compound & symmetry & system & theory & remark & result & observed \\
\hline
sulvanite-type Cu3TaSe4 & - & - & hybrid DFT (HSE06) & - & calculated E_gap 2.48 eV & band gap = 2.36 eV (powder, optical measurement) \\
orthorhombic Y3Au7Si4 & Immm & - & r2SCAN, for the best-conducting or the mean polarisation & above a zero of ε1 at 1.04 eV that is too damped to count & lowest plasmon resonance energy (max-conductivity or avg. polarization) 13.18 eV & - \\
orthorhombic YCrO3 & Pnma & - & DFT (r2SCAN) & - & mass density 5.75 g/cm3; signed distance to the hull of all other phases (positive above) -58 meV/atom; cohesive energy per atom 6.44 eV/atom & density = 5780 kg/m³, or 5.78 g/cm³ \\
tetragonal Ti2WB2 & P4/mbm & (201) surface plane & DFT (r2SCAN) & - & surface formation energy 3.06 J/m² & - \\